compound, symmetry, case, method, remark, result, measured
SnHf₂SSe₅, "P3m1, trigonal", +2% (0001) biaxial strain, r²SCAN+D3(BJ), -, volume per atom 26 Å^3/atom, -
TiNbN, P4/nmm, -, r2SCAN, -, calculated density 6.711 g/cc; average nearest-neighbor distance ⟨d_NN⟩ 2.109 Å; unit-cell edge length a 2.944 Å; unit-cell edge length c 8.835 Å; average Ti-site bond length (5 nearest neighbors) 2.088 Å, -
PdPt₂Se₆, "P3̄1c, trigonal", -, HSE06+D3(BJ), -, computed E_gap 0.0 eV, -
BaMn₂PBi, "I4mm, tetragonal", -, PBEsol, not the ground state; doubtful, MAE (positive for easy axis) 0.367 meV per atom; MAE per unit volume (positive for easy-axis anisotropy) 2.773 MJ/m³, -
ZrSc2Pt3Zn3, Amm2, -, r2SCAN, -, unit-cell edge length a 3.549 Å; b 12.34 Å; unit-cell edge length c 7.101 Å; calculated density 10.28 g/cc; average nearest-neighbor distance ⟨d_NN⟩ 2.668 Å, -
Sm₂O₂Se, "P3̄m1, trigonal", -, HSEsol, -, volume per atom 18 Å^3/atom, volume 18.36 Å³/atom (diffraction)
ordered In₀.₄Ga₀.₆P, "Imm2, orthorhombic", +0.8% (100) biaxial strain, HSE06, -, distance from gallium to the furthest atom in its first coordination sphere 2.414 Å; out-of-plane strain normal to (100) -0.451 %, -
ZnGaF5, Immm, -, HSE06, -, computed E_gap 6.4 eV, -
C₁₀H₁₀Cl₂HgN₆O₂, "P1̄, triclinic", -, PET-OMAD-S+D3(BJ) (machine-learned potential), -, volume per atom 10 Å^3/atom, "volume 11.54 Å³/atom (298 K, diffraction)"
V₂RbS₂O, "P4/mmm, tetragonal", -, HSE06, -, volume per atom 19 Å^3/atom, -
SnCdRb₂Te₄, "I4̄2m, tetragonal", -, PBEsol, -, formation enthalpy -0.6 eV per atom, -
Ni₃Co₃Ir, "R3m, rhombohedral", -, r2SCAN, -, mean density of states in a window of roughly ±0.2 eV centred on E_F 1.046 states/eV per atom; spin polarization near E_F -66.98 %; largest local spin magnetic moment μ_spin 2.025 Bohr magnetons, -
SrLaRu2Ge2, P4mm, +4.5% shear strain between [100] and [001], optB88-vdW, -, mean density of states in a window of roughly ±0.2 eV centred on E_F 0.732 states/eV per atom, -
AgLaSeSO₈, "P3m1, trigonal", +1.2% (0001) biaxial strain, PBEsol, -, volume per atom 16 Å^3/atom, -
Mg₂HgS₂Te, "P3m1, trigonal", -, r2SCAN, -, volume per atom 27 Å^3/atom, -
AlRhSr₂, "R3m, rhombohedral", -, PET-OMat-S (machine-learned potential), without LO-TO splitting, highest-frequency Γ mode without LO–TO splitting 309 cm-1, -